Calculated properties

PBEsol predicts that TlAu2Sb (Pm) has a density of electronic states g(E) within roughly 0.2 eV on either side of the Fermi level of 0.363 states/eV per atom, a modulus of rigidity (Hill average) of 17.02 GPa, a Young's modulus (Voigt–Reuss–Hill average) of 47.79 GPa, a Poisson's ratio ν$_{H}$ in the Hill approximation of 0.404, a longitudinal sound speed in the polycrystalline material of 2.807 km s⁻¹ and a S-wave velocity of the polycrystalline material of 1.125 km s⁻¹.

Experimentally, ZnGeAs2 (I-42d) has a volume of 22.40 Å³/atom (diffraction). AM05 predicts that ZnGeAs$_{2}$ (Pna2$_{1}$, #33) has a mean atomic volume of 22.5 Å^3/atom.

SevenNet-l3i5 (machine-learned potential) gives ZrCuGeSi (P4/nmm, #129) (remark: without LO-TO splitting) a highest-frequency Γ mode without LO–TO splitting of 323 cm-1.

PET-MAD-S 1.6+D3(BJ) (machine-learned potential) gives TiSnO4 (Cmmm) a mean atomic volume of 11.2 Å^3/atom.

rVV10 gives SnGe$_{2}$ (P-3m1, #164) a density of electronic states g(E) within roughly 0.2 eV on either side of the Fermi level of 0.064 states/eV per atom.

N12-SX predicts that CsNa₂RhCl₆ (R3̄) (6 GPa) has a calculated min. direct gap of 3.933 eV.

r2SCAN predicts that RhCo$_{4}$ (I4/m, #87) has a calculated energy band gap of 0.00 eV.

r2SCAN predicts that LiSc2NbO6 (R3) (+4.5% biaxial strain in the (0001) plane) has a calculated min. direct gap of 3.987 eV.

In the lab, SnTe (rock salt, Fm-3m) shows a band gap of 0.18 eV. r2SCAN gives SnTe (Pnma) a calculated min. direct gap of 0.776 eV.

PET-OMat-S+D3(BJ) (machine-learned potential) predicts that MgAl$_{2}$Te$_{4}$ (R-3m, #166) has an E$_{form}$ of -0.49 eV per atom.

PBEsol predicts that TiAlB$_{4}$ (P6/mmm, #191) (superlattice with 2/2 periodicity) has a density of electronic states g(E) within roughly 0.4 eV on either side of the Fermi level of 0.202 states/eV per atom.

r2SCAN predicts that MgHgC4N4S4 (I-4) (remark: doubtful: two programs disagree under PBEsol) has a lattice parameter c of 4.430 Å.

HSE06+D3 gives InCl$_{3}$ (C2/m, #12) a Cl–neighbour distance averaged over the 2 closest atoms of 2.529 Å.

HSE06 gives AgCu2AsSe4 (Pmn21) a calculated min. direct gap of 0.395 eV.

As measured, unstrained GeO2 (rutile, P42/mnm) has an optical gap of 5.35 eV (direct-allowed transition). GLLB-SC predicts that rutile GeO$_{2}$ (strained +3% in shear between [001] and [100]) has a calculated energy band gap of 3.56 eV.

TM predicts that MgVRh2 (P4/mmm) has a density of electronic states g(E) within roughly 0.2 eV on either side of the Fermi level of 1.030 states/eV per atom and a mean Fermi velocity ⟨v$_{F}$⟩ of 3.113 10⁵ m/s.

HSE06 predicts that NiAlGe (F-43m, #216) (+0.8% [110] uniaxial strain) (remark: without LO-TO splitting) has a highest-frequency Γ mode without LO–TO splitting of 293 cm-1.

PBEsol gives MgScCu (P-62m, #189) a frequency of the lowest Γ-point optical mode (negative values denote imaginary frequencies) of 112.4 cm-1.

optB88-vdW gives AsSBr (P-1) a frequency of the lowest Γ-point optical mode (negative values denote imaginary frequencies) of 47.15 cm-1.

HSE06 predicts that Li$_{2}$Al (Cmmm, #65) has a calculated energy band gap of 0.00 eV.

HSE06 gives Pd₂VAl (P4/mmm, No. 123) a mean atomic volume of 14.0 Å^3/atom.

r²SCAN+rVV10 predicts that Sr$_{3}$Zn (P4/mmm, #123) has an E$_{form}$ of -0.08 eV per atom.

r²SCAN0 gives Mg$_{3}$CoMn$_{6}$O$_{16}$ (P3m1, #156) (remark: not the ground state) a mean atomic volume of 10.0 Å^3/atom.

WC predicts that MgCdSSe (Pmm2) has a calculated energy band gap of 1.49 eV.

r²SCAN+D3(BJ) gives K2NaLiSSe (Pmm2) (remark: doubtful) an orientationally averaged effective hole mass (harmonic average) of 1.335 m0.

PET-OMAD-S (machine-learned potential) predicts that CaTlInBr$_{2}$Cl$_{2}$ (Cm, #8) has a mean atomic volume of 31.1 Å^3/atom.

r2SCAN gives ordered Mg$_{0.6}$Zn$_{0.4}$S$_{0.6}$Se$_{0.4}$ (R3m, #160) a mean atomic volume of 22.8 Å^3/atom.

AM05 predicts that Y$_{4}$NbV$_{3}$Si$_{4}$ (I-42m, #121) has a net spin moment of 0.00 Bohr magnetons per atom.

PBEsol predicts that MgZn4SeTe4 (Imm2) has a bulk modulus B$_{0}$ of 49 GPa.

r2SCAN predicts that CsYS$_{2}$ (R-3m, #166) (remark: without LO-TO splitting) has a highest-frequency Γ mode without LO–TO splitting of 273 cm-1.

vdW-DF-cx predicts that RbLiMgSe$_{2}$ (I-4m2, #119) has an E$_{form}$ of -1.42 eV per atom.

PBEsol gives Zr$_{2}$Sn (I4/mmm, #139) (at the lattice parameters of Ta$_{2}$Sn) a density of electronic states g(E) within roughly 0.2 eV on either side of the Fermi level of 0.809 states/eV per atom and a mean Fermi velocity ⟨v$_{F}$⟩ of 3.431 10⁵ m/s.